Calculated properties

LDA gives a two-dimensional (2D) nanosheet of ordered Mg0.5Zn0.5I2 (space group P2/m, No. 10) (thickness of 2 layers) an electron affinity of 4.5 eV.

PET-OMAD-S+D3(BJ) (machine-learned potential) gives a two-dimensional (2D) nanosheet of WPBr (space group R3m, No. 160) (thickness of 5 layers) a cleavage energy of 1.1 J/m2.

r2SCAN+SOC gives Nb replacing W in TaWMo (space group I4mm, No. 107) (dopant: Nb, 11.1%) a density of states within about 0.4 eV of the Fermi level of 0.447 states/eV per atom.

PBE predicts that the (001) surface of MgHf2O5 (space group Cmcm) (10.5 Å film) has a mean distance to the nearest neighbour of 1.967 Å, a distance between the film's outermost nuclei of 9.425 Å and a shortest distance between two atoms of 1.843 Å.

PBEsol gives Sb substituting for Sn (site 1 of 2) in Sn (space group P63/mmc) (12.5% Sb) a density of states within about 0.4 eV of the Fermi level of 0.346 states/eV per atom.

As measured, bulk AlSb (zincblende, F-43m) has a smallest direct gap of 2.3 eV (0 K, at zone centre). HSE06@PBE predicts that a (110) slab of AlSb (aluminum antimonide) (space group F-43m, No. 216) (4.4 Å thick film) has a theoretical smallest direct gap of 2.193 eV.

In experiments on SnSSe (alloy, P-3m1), the band gap is 1.59 eV (nanostructure, diffuse reflectance). HSE06@PBE gives a two-dimensional (2D) nanosheet of SnSSe (space group P63mc, No. 186) (thickness of 4 layers) a theoretical band gap of 1.1 eV.

When CuSe (α, P63/mmc) is measured, the formation enthalpy is -39.5 kJ/mol (298.15 K, direct synthesis calorimetry). PET-OMAD-S (machine-learned potential) gives CuSe (copper(II) selenide) (space group P4/nmm, No. 129) (remark: doubtful: it includes the strain energy of another functional's geometry) a formation energy of -0.1 eV/atom.

LDA+U gives W2CrMoO12 (space group Amm2, No. 38) (remark: doubtful: the cell and its end members may not have kept one structure) an energy of mixing from WMoO6 and WCrO6 in the Pmm2 structure of 10.34 meV/atom.

r2SCAN+rVV10 predicts that Sb replacing Te (site 4 of 5) in W2Mo2Se3Te5 (space group P3m1, No. 156) (substitution level 1/15) (remark: doubtful) has a net spin moment of the cell of 0.362 μB and a largest spin moment on one atom of 0.048 μB.

PET-OMat-S (machine-learned potential) predicts that the neutral Mo vacancy (next to 6 Se) in MoSeTe (space group P-6m2, No. 187) (24-atom cell, chemical potentials of the pure elements) (remark: doubtful: it includes the strain energy of another functional's geometry) has a formation energy of 4.6 eV.

PBE predicts that the (001) surface of FeTi2S4 (space group C2/m) (5.1 Å film) (remark: doubtful: it includes the strain energy of another functional's geometry) has a surface energy of 1.4 J/m2.